Calculated properties

compound, space group, case, theory, remark, result, lab value
molybdite (MoO₃), -, -, HSE06+SOC, -, calculated largest gap near E_F 3.071 eV; calculated gap between the highest occupied and lowest unoccupied levels 3.071 eV, band gap 2.9 eV (crystalline)
ZnSe, R3m, "neutral point defect Va_Se (site 4 of 4), 32-atom cell", LDA, -, calculated largest gap near E_F 1.351 eV; calculated gap between the highest occupied and lowest unoccupied levels 1.351 eV, undoped ZnSe (phase not stated): band gap 2.8 eV (77 K)
Cs2Au2SnS4, C2/c, "Ga substituting for Sn, 1 in 4", HSE06, -, calculated largest gap near E_F 1.531 eV; calculated gap between the highest occupied and lowest unoccupied levels 1.390 eV; total magnetization of the cell 1 Bohr magnetons; highest spin moment of any atom 0.327 Bohr magnetons, -
MgCd₄S₅, I4̄m2, "point defect I_S (site 2 of 3), 1 in 15", HSE06, -, calculated largest gap near E_F 2.230 eV; calculated gap between the highest occupied and lowest unoccupied levels 0.000 eV, -
CdZn₇S₆Te₂, Cm, "neutral point defect Cdᵢ, 32-atom cell", HSE06, -, calculated largest gap near E_F 1.167 eV; calculated gap between the highest occupied and lowest unoccupied levels 1.167 eV, -
MgCd₂HgTe₄, P3m1, "neutral point defect Va_Mg, 32-atom cell", N12, -, calculated largest gap near E_F 0.429 eV; calculated gap between the highest occupied and lowest unoccupied levels 0.000 eV, -
Ga₄Al₂N₅P, R3, -, r2SCAN+rVV10, -, calculated largest gap near E_F 2.339 eV; calculated gap between the highest occupied and lowest unoccupied levels 2.339 eV, -
MgCd₃Zn₂O₆, Cm, "neutral point defect Cd_Zn (site 1 of 2), 24-atom cell", LDA, -, calculated largest gap near E_F 0.262 eV; calculated gap between the highest occupied and lowest unoccupied levels 0.262 eV, -
InGaAlSb3, Cm, "neutral Ga-on-In antisite, 36-atom cell", evGW0@PBEsol, -, calculated largest gap near E_F 0.845 eV; calculated gap between the highest occupied and lowest unoccupied levels 0.845 eV, -
trirutile MgBi₂O₆, -, "point defect Sb_Bi, 25% Sb", LMBJ, -, calculated largest gap near E_F 1.548 eV; calculated gap between the highest occupied and lowest unoccupied levels 1.548 eV, "undoped MgBi2O6 (P42/mnm): band gap 1.8 eV (powder, optical band gap)"
InAl₂Sb₃, Pm, "neutral point defect Va_Al (site 3 of 4), 24-atom cell", PBEsol, -, calculated largest gap near E_F 0.463 eV; calculated gap between the highest occupied and lowest unoccupied levels 0.000 eV, -
Mg₃Ni₅O₈, R3̄m, "point defect Pt_Ni (site 1 of 3), 1 in 10", HISS, not the ground state, calculated largest gap near E_F 3.270 eV; calculated gap between the highest occupied and lowest unoccupied levels 3.270 eV; total magnetization of the cell 18 Bohr magnetons; highest spin moment of any atom 1.776 Bohr magnetons, -
Ba₃SrFe₂O₉, P3̄m1, "neutral point defect Va_O (6-fold site), 45-atom cell", HSE06, not the ground state, calculated largest gap near E_F 1.383 eV; calculated gap between the highest occupied and lowest unoccupied levels 1.383 eV; total magnetization of the cell 20 Bohr magnetons; highest spin moment of any atom 3.188 Bohr magnetons, -
Y₃ScO₆, R3̄, "point defect Ta_Sc (site 2 of 2), 1 in 4", DSH, -, calculated largest gap near E_F 4.705 eV; calculated gap between the highest occupied and lowest unoccupied levels 2.223 eV; total magnetization of the cell 2 Bohr magnetons; highest spin moment of any atom 1.372 Bohr magnetons, -
RbKAlF₅, Pmmm, "point defect O_F (2-fold site), 1 in 20", r2SCAN, -, calculated largest gap near E_F 4.771 eV; calculated gap between the highest occupied and lowest unoccupied levels 1.662 eV, -
chalcopyrite CuGaTe2, I-42d, -, PBEsol, -, calculated largest gap near E_F 0.342 eV; calculated gap between the highest occupied and lowest unoccupied levels 0.342 eV, band gap 1.24 eV (chalcopyrite)
YInGeS4, P21, "neutral In-on-Y antisite, 28-atom cell", HSE06, -, calculated largest gap near E_F 1.541 eV; calculated gap between the highest occupied and lowest unoccupied levels 1.541 eV, -
dreyerite (BiVO₄), -, -, TPSSh, -, calculated largest gap near E_F 3.367 eV; calculated gap between the highest occupied and lowest unoccupied levels 3.367 eV, -
Cs₂PbF₆, P3̄m1, "neutral point defect Pbᵢ, 27-atom cell", HSE06, -, calculated largest gap near E_F 2.683 eV; calculated gap between the highest occupied and lowest unoccupied levels 2.572 eV, -
chalcopyrite CdSiSb₂, -, "point defect Ga_Si, 1 in 8", SCAN+rVV10, -, calculated largest gap near E_F 0.262 eV; calculated gap between the highest occupied and lowest unoccupied levels 0.000 eV, -
Hg₂ZnSTe₂, Cm, -, HSE06, -, calculated largest gap near E_F 0.279 eV; calculated gap between the highest occupied and lowest unoccupied levels 0.279 eV, -
Hf₂Pt₂S₃Se₅, -, "point defect Te_S (site 1 of 3) in a sheet, 1 in 9", HSE06, -, calculated largest gap near E_F 1.359 eV; calculated gap between the highest occupied and lowest unoccupied levels 1.359 eV, -
KCdCO₃F, P6̄c2, "point defect Cl_O, 1 in 18", r2SCAN, -, calculated largest gap near E_F 3.189 eV; calculated gap between the highest occupied and lowest unoccupied levels 0.000 eV, "undoped KCdCO3F (P-6m2): optical gap 5.11 eV (powder, diffuse reflectance)"
Ti3Si5C8, Pm, "Al substituting for Si (site 4 of 5), 1 in 10", PBEsol, "doubtful: the moment doesn't fit the electron count, so bands are partly filled on this k-mesh", calculated largest gap near E_F 1.038 eV; calculated gap between the highest occupied and lowest unoccupied levels 0.000 eV, -
rock-salt CaO, -, "point defect As_O, 1 in 16", MS1, -, calculated largest gap near E_F 2.816 eV; calculated gap between the highest occupied and lowest unoccupied levels 0.000 eV, "undoped CaO (rocksalt, Fm-3m): band gap 6.9 eV"
Pb₃Sn₂S₄Se, C2, "point defect Ge_Pb (site 3 of 3), 1 in 15", HSE06, "doubtful: the cells may differ in a second way, such as a distortion that only some of them made, so their differences needn't come from the stated change", calculated largest gap near E_F 0.700 eV, -
CsLaIn₂Br₆, R3, "neutral point defect La_In (site 1 of 2), 40-atom cell", HSE06, -, calculated largest gap near E_F 2.879 eV; calculated gap between the highest occupied and lowest unoccupied levels 0.642 eV, -
Pb₄SnSe₅, R3̄m, "point defect Sb_Sn, 1 in 4", r2SCAN, -, calculated largest gap near E_F 0.249 eV; calculated gap between the highest occupied and lowest unoccupied levels 0.000 eV, -
CaScCuS₂Te, Cmcm, "neutral point defect Va_Ca, 36-atom cell", LDA, -, calculated largest gap near E_F 0.268 eV; calculated gap between the highest occupied and lowest unoccupied levels 0.000 eV, -
CdZn₃S₄, R3m, "neutral point defect Va_S (site 1 of 4), 32-atom cell", HSE06, -, calculated largest gap near E_F 2.346 eV; calculated gap between the highest occupied and lowest unoccupied levels 2.346 eV, "Cd0.25Zn0.75S (alloy, P63mc): band gap 3.2 eV (film, optical absorption)"
Cd₃HgS₂Se₂, R3m, "point defect In_Hg, 1 in 4", HSE06, -, calculated largest gap near E_F 0.819 eV; calculated gap between the highest occupied and lowest unoccupied levels 0.000 eV, -
Cd₈SSeTe₆, Cm, "neutral point defect Va_Cd (site 2 of 8), 32-atom cell", HSE06, -, calculated largest gap near E_F 1.589 eV; calculated gap between the highest occupied and lowest unoccupied levels 0.000 eV, -